DFT results

Formula & Space group & System & Functional & Remark & Volume [Å³/atom] & experiment \\
\hline
ordered HgS0.2Se0.8 & I4/mmm & - & PBEsol & - & 22.3 & - \\
RbHgBiF6 & P312 & - & mBEEF & - & 21.0 & - \\
ordered Sn0.5Ge0.5S0.5Te0.5 & Pm & +1% isotropic strain within the (100) plane & PBEsol & - & 27.4 & - \\
L12 TiAl3 & Pm-3m & - & r2SCAN & - & 15.5 & - \\
YGa2Ge2 & P-3m1 & - & PBEsol & - & 20.6 & - \\
Pb2SnBr6 & R-3m & - & r2SCAN+rVV10 & - & 34.7 & - \\
HgYOSe & C2 & - & r2SCAN & doubtful & 21.6 & - \\
AgGa2SbSe2 & I-4m2 & - & PBEsol & - & 25.9 & - \\
Sn2PbGeSe2Te2 & Pm & - & optB86b-vdW & - & 29.1 & - \\
Cs6OTe2 & P-3m1 & - & PET-OMat-S (machine-learned potential) & - & 44.8 & - \\
Cd2SSe & P3m1 & - & PBEsol & - & 26.5 & - \\
InGa5NPSb4 & Pmm2 & - & r2SCAN & - & 24.6 & - \\
platinous oxide & P42/mmc & - & PET-OMAD-S (machine-learned potential) & - & 12.7 & volume 12.34 Å³/atom (diffraction) \\
GaGe & Cmc21 & - & LDA & - & 20.5 & - \\
ordered Ba0.5Ca0.5Ag2S2 & C2/m & - & PBEsol & - & 21.4 & - \\
PdCuZn2 & P4/mmm & - & AM05 & - & 13.1 & - \\